compound; space group; case; measured; functional; remark; V/N [Å^3/atom]
Ta3W2C5; C2/m; -4.5% biaxial strain in the (001) plane; -; PET-OMat-S (machine-learned potential); -; 10
Mg3ZnSn2O8; R-3m, no. 166; +1.6% uniaxial strain parallel to [0001]; -; DFT (PBEsol); -; 11
RuFeNiAl; F-43m, no. 216; +1.6% uniaxial strain parallel to [111]; -; MACE-MPA-0 (machine-learned potential); -; 13
Mn3Pt; Pm-3m, no. 221; -; -; PET-OMat-S (machine-learned potential); not the ground state; 13
CaBiI; Fmmm, no. 69; -; -; DFT (PBE); -; 35
In2GaAlSb4; Pm, no. 6; (100) plane strained biaxially by -0.8%; -; DFT (PBEsol); -; 31
W2MoReS8; Imm2; -1.2% uniaxial strain along [100]; -; PBE+D3(BJ); -; 17
TiC; P3m1; -; TiC (Fm-3m): volume 10.13 Å³/atom (diffraction); DFT (PBE); -; 11
cubic germanium telluride; Fm-3m, no. 225; -; volume 27.16 Å³/atom (diffraction); PET-OMat-S (machine-learned potential); -; 27
hexagonal InGaO3; P63/mmc, no. 194; (11-20) plane strained biaxially by -1.5%; unstrained InGaO3 (P63/mmc): volume 11.42 Å³/atom (diffraction); PET-OMat-S (machine-learned potential); -; 12
Fe3CoB4; Imm2, no. 44; +1% uniaxial strain parallel to [100]; -; DFT (PBE); -; 8
barium iron tantalate (Ba2FeTaO6); P4/mmm, no. 123; -3% uniaxial strain parallel to [110]; -; CHGNet 0.3.0 (machine-learned potential); not the ground state; 14
Ge2Si3C5; P3m1, no. 156; -; -; DFT (PBE); -; 11
Ca3Cu2FeO6; P4/mmm; -; -; DFT (PBEsol); -; 12
MnFePt2; Pmmm; -1.6% uniaxial strain along [010]; -; DFT (PBE); -; 14
Ag2SnWS6; R3, no. 146; -; -; DFT (PBE); -; 21